Calculated properties

When a disordered solid solution of Zr₀.₂₅₇Ce₀.₇₄₃O₂ (Fm3̄m, no. 225) is calculated with r2SCAN, the average volume per atom is 12.9 A^3/atom.
We ran r2SCAN+rVV10 on ScAsS₃ (Pnma, no. 62) and found that its average volume per atom is 22.2 A^3/atom.
When WO₈P₂ (C2/m, no. 12) is calculated with r2SCAN+rVV10, the average volume per atom is 12.1 A^3/atom.
When Sr2RhCu (R3m) is calculated with r2SCAN+rVV10, the average volume per atom is 30.6 A^3/atom.
When a disordered solid solution of (La₀.₂₅Dy₀.₇₅)₂O₃ (Ia3̄, no. 206) is calculated with r2SCAN, the average volume per atom is 15.7 A^3/atom.
When Y₄PS (C2/m, no. 12) is calculated with r2SCAN+rVV10, the average volume per atom is 26.7 A^3/atom.
When RuNbSi (Ima2, no. 46) is calculated with r2SCAN, the average volume per atom is 14.6 A^3/atom.
When a disordered solid solution of SnSSe (Se content 10%) (Pnma, no. 62) is calculated with r2SCAN+rVV10, the average volume per atom is 24.9 A^3/atom.
When a disordered solid solution of ZrC₀.₇₃₃N₀.₂₆₇ (Fm3̄m, no. 225) is calculated with r2SCAN, the average volume per atom is 12.8 A^3/atom.
When stannite-type HgCu₂GeTe₄ is calculated with r2SCAN+rVV10, the average volume per atom is 28.2 A^3/atom.
When a disordered solid solution of Cu₂Cd₀.₄Zn₀.₆GeTe₄ (I4̄2m, no. 121) is calculated with r2SCAN+rVV10, the average volume per atom is 27.3 A^3/atom.
We ran r2SCAN on a disordered solid solution of NiSiGe (Ge content 25%) (Pnma, no. 62) and found that its average volume per atom is 12.2 A^3/atom.
When EuSrI₂F₂ (P4mm, no. 99) is calculated with r2SCAN+rVV10, the average volume per atom is 26.1 A^3/atom.
We ran r2SCAN on Rh₃Nb (Pm3̄m, no. 221) and found that its average volume per atom is 14.4 A^3/atom. In experiments on it, the volume is 14.43 Å³/atom (diffraction).
When ZnAg₂SiSe₄ (I4̄, no. 82) is calculated with r2SCAN, the average volume per atom is 24.1 A^3/atom.
When WYN₂ (Pnma, no. 62) is calculated with r2SCAN, the average volume per atom is 12.0 A^3/atom.